Calculated properties

Task: estimate the RPBE result for a sheet of NbWS2Se2 (+0.75% biaxial strain in its plane).
Answer: computed E_gap 0.00 eV

Task: estimate the DFT (PBEsol) result for TiHfCN (R-3m) (uniaxial [11-20] strain of +2%).
Answer: cell volume per atom 10.9 Å3/atom

Q: What does GFN1-xTB (tight binding) give for Ge2Si (C2/m) (at 8 GPa)?
A: The lowest optical-branch frequency at the BZ center (negative for an imaginary mode) is 53.99 cm⁻¹.

Task: estimate the SevenNet-0 (machine-learned potential) result for Mg4HfTiO8 (P222_1) (+0.8% (001) biaxial strain).
Answer: ΔE vs. the undeformed cell 0.865 meV atom⁻¹ and mean in-plane stress σ∥ (positive = tensile) 1.482 GPa

Task: estimate the MACE-MPA-0 (machine-learned potential) result for ReMoO6 (P4/mmm) (uniaxial [100] strain of +2%).
Answer: ΔE vs. the undeformed cell 8.523 meV atom⁻¹ and longitudinal stress in uniaxial tension (+) or compression (−) 9.498 GPa

Task: estimate the r2SCAN meta-GGA result for Sc4InN5 (Immm) (-1.2% uniaxial strain along [001]).
Answer: cell volume per atom 11.6 Å3/atom

Task: estimate the rev-vdW-DF2 result for ordered Hf0.25Zr0.75O2 (Amm2) (remark: doubtful).
Answer: directional harmonic mean hole mass ⟨1/mh*⟩⁻¹ 1.511 mₑ

Q: What does DFT (PBE) give for SnO2 (P6_222)?
A: The lowest optical-branch frequency at the BZ center (negative for an imaginary mode) is -93.54 cm⁻¹, the mean electronic dielectric constant ε∞ is 3.100 and the direction-averaged n(0) is 1.761.
As measured, SnO2 (cassiterite, P42/mnm) has a refractive index of 1.9968 (at 589 nm). As measured, SnO2 (rutile, P42/mnm) has an electronic permittivity of 3.9.

Q: What does DFT (PBEsol) give for Ga2Al2N3Sb (P3m1)?
A: The computed E_gap is 0.00 eV.

Q: What does DFT (PBE) give for IrRhPt6 (P-6m2) (-3.6% biaxial strain in the (0001) plane)?
A: The electronic density of states near the Fermi level (within about 0.2 eV) is 1.535 states/eV per atom.

Q: What does DFT-LDA give for InAl2P3 (P3m1) (+2% uniaxial strain along [1-100], other dimensions held)?
A: The ΔE vs. the undeformed cell is 3.853 meV atom⁻¹ and the longitudinal stress in uniaxial tension (+) or compression (−) is 2.784 GPa.

Q: What does r2SCAN meta-GGA give for ilmenite-type MnGeO3 (R-3)?
A: The cell volume per atom is 10.4 Å3/atom.
Experimentally, MnGeO3 (Pbca) has a volume of 12.07 Å³/atom (diffraction).

Task: estimate the LAK result for B2 CsCl (remark: without LO-TO splitting).
Answer: highest optical phonon frequency at Γ 101 cm⁻¹
In experiments on CsCl (Pm-3m), the highest zone-centre phonon is 101 cm⁻¹ (film, far-infrared transmission).

Task: estimate the rev-vdW-DF2 result for Mn2Sb2Te5 (P-3m1) ([1-100]–[0001] shear strain: +1.5%).
Answer: mean nearest-neighbour distance 2.914 Å, minimum first-shell distance around Mn 2.853 Å and distance from Mn to its farthest first-shell neighbor 2.918 Å

Task: estimate the DFT (PBEsol) result for MnNiP (P-62m).
Answer: electronic density of states near the Fermi level (within about 0.2 eV) 0.612 states/eV per atom, DOS spin polarization near EF -65.54 % and highest spin magnetic moment among all atomic sites 2.245 Bohr magnetons

Task: estimate the PET-OMAD-S (machine-learned potential) result for Re2Pb (I4/mmm).
Answer: cell volume per atom 18.0 Å3/atom